{"formula": "LuY2LaO6", "sg": "Cm", "xc": "PBE", "calculated energy band gap [eV]": 3.95}
{"formula": "AlInB2Sb4", "sg": "Cm", "case": "(010) facet, film thickness 4.0 Å", "xc": "r2SCAN", "calculated energy band gap [eV]": 1.18}
{"formula": "arsenic triselenide", "sg": "C2/m", "case": "2D sheet, layer count 1", "xc": "LDA", "calculated energy band gap [eV]": 0.70, "expt.": "As2Se3 (P21/c): band gap 1.99 eV (an indirect gap, at 10 K, by electroabsorption, on a single crystal)"}
{"formula": "rock-salt BaO", "sg": "Fm-3m", "case": "(110) surface, 9.9 Å film", "xc": "HSE06@PBE", "calculated energy band gap [eV]": 2.65, "expt.": "bulk BaO (Fm-3m): band gap 4.2 eV (single crystal)"}
{"formula": "chalcopyrite magnesium silicon arsenide", "sg": "I-42d", "case": "(110) facet, film thickness 10.5 Å", "xc": "HSEsol", "calculated energy band gap [eV]": 1.60, "expt.": "bulk MgSiAs2 (I-42d): band gap 1.83 eV"}
{"formula": "MoTiC2", "sg": "P-6m2", "case": "(11-20) surface, 7.1 Å film", "xc": "PBE", "calculated energy band gap [eV]": 0.00}
{"formula": "RhMg", "case": "(110) surface slab, ≈11 Å thick, Rh → Ni substitution at the outermost Rh sites", "xc": "PBE", "calculated energy band gap [eV]": 0.00}
{"formula": "1T-tin disulfide", "case": "2D sheet, 3 monolayers", "xc": "LDA", "calculated energy band gap [eV]": 1.31, "expt.": "SnS2 (P-3m1): band gap 2.27 eV (monolayer)"}
{"formula": "2H-tantalum disulfide", "case": "2D sheet, 2 monolayers", "xc": "PBE", "calculated energy band gap [eV]": 0.00}
{"formula": "bcc indium", "xc": "PW91", "calculated energy band gap [eV]": 0.00, "expt.": "In (I4/mmm): band gap 0 eV (a metal, no gap)"}
{"formula": "MgLi4", "sg": "C2/m", "case": "(100) facet, film thickness 13.7 Å", "xc": "WC", "calculated energy band gap [eV]": 0.00}
{"formula": "IrVO4", "sg": "Cmmm", "xc": "RPBE", "calculated energy band gap [eV]": 0.00}
{"formula": "CuAu", "case": "(110) surface slab, ≈10 Å thick, Au → Ni substitution at the outermost Au sites", "xc": "LDA", "calculated energy band gap [eV]": 0.00}
{"formula": "ZrO2", "sg": "Pca21", "case": "(100) surface, 7.8 Å film", "xc": "HSE06@PBE", "calculated energy band gap [eV]": 5.51, "expt.": "bulk ZrO2 (phase not stated): band gap 5.8 eV"}
{"formula": "c-boron nitride", "case": "(110) facet, film thickness 5.1 Å", "xc": "non-SCC DFTB+LJ (tight binding)", "calculated energy band gap [eV]": 3.96, "expt.": "bulk BN (cubic, F-43m): band gap 6.0 eV"}
{"formula": "BiSrO2I", "sg": "Cmcm", "case": "(100) facet, film thickness 8.8 Å", "xc": "r2SCAN", "calculated energy band gap [eV]": 1.37}
{"formula": "hexagonal molybdenum ditelluride", "case": "2D sheet, 3 monolayers", "xc": "r2SCAN+rVV10", "calculated energy band gap [eV]": 1.02, "expt.": "MoTe2 (P63/mmc): optical gap 1.15 eV (film, 2 layers, 2 K, photoluminescence)"}
{"formula": "C40 vanadium disilicide", "sg": "P6_422", "case": "(0001) facet, film thickness 10.5 Å", "xc": "BLYP", "calculated energy band gap [eV]": 0.00, "expt.": "bulk VSi2 (P6222): band gap 0 eV (a metal, no gap)"}
{"formula": "AgAl", "sg": "R-3m", "case": "(11-20) surface, 5.9 Å film", "xc": "PBE", "calculated energy band gap [eV]": 0.00}
{"formula": "indium monoselenide", "sg": "R3m", "case": "2D sheet, layer count 1", "xc": "PBEsol+D3", "calculated energy band gap [eV]": 1.60, "expt.": "InSe (rhombohedral gamma, R3m): band gap 1.34 eV (few layers, 12 nm, photoluminescence)"}
{"formula": "Al4PAs2Sb", "case": "(11-20) surface slab, thickness ≈ 8 Å, indices referred to the ordered cell, Bi substituted for the outermost Sb", "xc": "r2SCAN+D4", "calculated energy band gap [eV]": 1.17}
{"formula": "gallium selenide", "sg": "P-6m2", "case": "2D sheet, 4 monolayers", "xc": "r2SCAN+D3(BJ)", "calculated energy band gap [eV]": 1.60, "expt.": "GaSe (single tetralayer (Se-Ga-Ga-Se), P-6m2): optical gap 3.3 eV (monolayer, cathodoluminescence)"}
{"formula": "WAu2S4", "sg": "P-42m", "xc": "HSE06@PBE", "calculated energy band gap [eV]": 1.30}
{"formula": "BeAu", "sg": "P2_13", "case": "(001) facet, film thickness 7.0 Å", "xc": "r2SCAN", "calculated energy band gap [eV]": 0.00, "expt.": "bulk BeAu (P213): band gap 0 eV (a metal, no gap)"}